With DFT (PBE), we obtain for tetragonal Co1 Ni1 Pd2 (space group P4/mmm, no. 123) (biaxial ε∥ = +3%, (110) plane) a volume of 14 Å³ per atom.
Calculations on matlockite-type SrFCl with DFT (PBE) yield a volume of 20 Å³ per atom. In experiments on it, the volume is 19.74 Å³/atom (diffraction).
Calculations on gamma-GaSe (space group R3m) (-0.8% biaxial strain in the (0001) plane) with PBE+D3(BJ) yield a volume of 24 Å³ per atom. Experiment gives unstrained GaSe (P63/mmc) a volume of 24.13 Å³/atom (diffraction).
Calculations on tetragonal N4 Nb1 Ti3 (space group P4/mmm, no. 123) with SevenNet-l3i5 (machine-learned potential) yield a volume of 10 Å³ per atom.
Calculations on cubic B12 Gd1 (space group Fm-3m, no. 225) (-1% uniaxial strain parallel to [110]) with MACE-MPA-0 (machine-learned potential) yield a volume of 8 Å³ per atom.
With PET-OMat-S+D3(BJ) (machine-learned potential), we obtain for CdI2-type MgCl2 (biaxial ε∥ = +0.5%, (0001) plane) a volume of 22 Å³ per atom. Experiment gives unstrained MgCl2 (P-3m1) a volume of 22.68 Å³/atom (diffraction).
With DFT (PBE), we obtain for monoclinic Mo1 O9 Re1 W1 (space group P2/m, no. 10) a volume of 15 Å³ per atom.
Calculations on Sn2GeS3 (space group P-3m1) with PET-OMat-S (machine-learned potential) yield a volume of 23 Å³ per atom.